| compound | symmetry | system | experiment | method | remark | cell volume per atom [Å³ per atom] |
|---|---|---|---|---|---|---|
| W2Mo3N5 | P-6m2, No. 187 | - | - | DFT-r2SCAN | - | 10.2 |
| Zr2InB | R-3m, No. 166 | - | - | DFT-r2SCAN | - | 19.7 |
| TlAlPAs | I41md, No. 109 | - | - | TM | - | 20.2 |
| ZrSeTe | I212121, No. 24 | - | - | MACE-MPA-0 (machine-learned potential) | - | 42.5 |
| Li2HPS4 | P1, No. 1 | - | - | DFT-PBEsol | - | 18.1 |
| Ta3WB3 | R3m, No. 160 | external pressure of 6 GPa | - | DFT-PBEsol | - | 12.4 |
| HfPdHg2 | P4/mmm, No. 123 | - | - | DFT-r2SCAN | - | 19.4 |
| ScTiPd6 | P4/mmm, No. 123 | - | - | DFT-r2SCAN | - | 15.3 |
| Pd4Ag3Sn2 | C2/m | - | - | DFT-HSE06 | - | 16.9 |
| Ge6Si3C | R3m, No. 160 | +1.2% (0001) biaxial strain | - | DFT-r2SCAN | - | 20.2 |
| MgMoN2 | P63mc | - | MgMoN2 (P63/mmc): volume 9.68 Å³/atom (298 K, diffraction) | DFT (LDA) | - | 10.5 |
| LaTiTaO6 | P-31c, No. 163 | - | - | DFT-PBEsol | - | 13.3 |
| IrSeBr | Pmmn | at 3 GPa | - | r²SCAN+rVV10 | - | 21.7 |
| Ta2P | Pnma | - | - | PET-OMat-S (machine-learned potential) | - | 15.9 |
| AgGe2Te3 | C2/c | -1% biaxial strain in the (010) plane | - | DFT-PBEsol | - | 24.4 |
| V3NbNi2 | P4/mmm | - | - | DFT-r2SCAN | - | 13.2 |
| Ta2PdS6 | C2/m, No. 12 | - | volume 19.25 Å³/atom (diffraction) | rVV10 | - | 20.0 |
| GeMg4O5 | I4/mmm, No. 139 | external pressure of 20 GPa | - | MACE-MPA-0 (machine-learned potential) | - | 9.6 |
| Zn2GeVP4 | I-4 | - | - | DFT-PBEsol | - | 19.7 |
| Hg4SSe2Te | R3m, No. 160 | +0.75% (10-10) biaxial strain | - | SevenNet-0 (machine-learned potential) | - | 31.5 |
| BaAg2Pd | Cmcm, No. 63 | +1.6% (100) biaxial strain | - | DFT-PBEsol | - | 24.3 |
| sulphur dioxide (SO2) | Aea2, No. 41 | +0.8% strain applied along the [100] axis | unstrained SO2 (Aea2): volume 18.45 Å³/atom (143 K, diffraction) | HSE06+D3 | doubtful: two programs disagree under rev-vdW-DF2 | 19.1 |
| Be2STe | Pmc21 | - | - | DFT-r2SCAN | - | 18.3 |
| LuCuO2 | R-3m, No. 166 | -2.4% strain applied along the [1-100] axis | - | MACE-MPA-0 (machine-learned potential) | - | 14.5 |
| zinc germanate (Zn2GeO4) | R-3, No. 148 | -3% strain applied along the [0001] axis | unstrained Zn2GeO4 (R-3): volume 13.41 Å³/atom (diffraction) | DFT-PBEsol | - | 13.1 |
| MoW3S3Se5 | P3m1, No. 156 | - | - | rev-vdW-DF2 | - | 19.6 |
| D019 V3Sn | - | -1% (0001) biaxial strain | unstrained V3Sn (P63/mmc): volume 15.99 Å³/atom (diffraction) | SG4 | - | 14.9 |
| Zr4NiGaN2 | P-6m2 | - | - | SOGGA | - | 15.0 |
| Ca4CdPb2 | R-3m, No. 166 | - | - | PBEsol+D3(BJ) | - | 29.3 |
| HfRh4Cu2Si | P4/mmm | - | - | HSEsol+SOC | - | 13.2 |
| MoCo | Pm-3m, No. 221 | - | - | TPSS | not the ground state | 13.3 |
| beta-cristobalite silica | Fd-3m, No. 227 | - | volume 15.04 Å³/atom (diffraction) | DFT-r2SCAN | - | 16.9 |